First-principles data

Calculations on TiNBr (No. 166) with HSE06+D3(BJ) yield a volume of 15.4 Å³/atom. Experimentally, TiNBr (Pmmn) has a volume of 18.26 Å³/atom (diffraction). Calculations on BaSrMg4Ag6 (No. 191) (+1.5% biaxial strain in the (10-10) plane) with HISS yield a calculated band gap of 0.00 eV. Calculations on La2ZnSi (No. 26) with MACE-MPA-0 (machine-learned potential) (remark: without LO-TO splitting) yield a highest zone-center phonon frequency of 222 cm-1. With HSE06 hybrid DFT, we obtain for NaLiPbGeS4 (No. 82) a formation energy of -0.85 eV/atom. With PET-MAD-S 1.6 (machine-learned potential), we obtain for Nb3TiCN2 (No. 44) a bulk modulus of 235 GPa. Calculations on CsKRb2Li4Te4 (No. 107) with r2SCAN meta-GGA yield a formation energy of -1.26 eV/atom. Calculations on Be3Cd3Se2Te4 (No. 156) with PET-MAD-S 1.6 (machine-learned potential) yield a formation energy of -0.48 eV/atom. With AM05, we obtain for Sr3La3AlGa2Si3 (No. 5) (remark: doubtful: it includes the strain energy of another functional's geometry) a formation energy of -0.54 eV/atom. Calculations on stannite Cu2ZnSiTe4 (No. 121) with SOGGA yield a volume of 25.7 Å³/atom. With WC, we obtain for LaYAuZn (No. 99) a density of states within about 0.2 eV of the Fermi level of 0.866 states/eV per atom and a mean Fermi velocity of 3.065 10⁵ m/s. Calculations on Ni2Al (No. 36) with r2SCAN meta-GGA yield a lowest optical phonon at the zone centre (negative if imaginary) of 80.04 cm⁻¹. With HSEsol, we obtain for TiVSi (No. 129) (-2% uniaxial strain along [100]) a volume of 13.9 Å³/atom. Calculations on SnTaF6 (Fm-3m) with r2SCAN+rVV10 yield a formation energy of -2.80 eV/atom. With r2SCAN meta-GGA, we obtain for BaSrAg2P2 (No. 164) a formation energy of -0.89 eV/atom. Calculations on NaCdCl3 (No. 221) with DFT (PBEsol) yield a Poisson's ratio (Hill average) of 0.346, a longitudinal speed of sound in a polycrystal of 4.190 km/s, a transverse speed of sound in a polycrystal of 2.035 km/s and an elastic Debye temperature of 226.7 K. With MS-B86bl, we obtain for LiNbSe3 (No. 161) a formation energy of -0.72 eV/atom.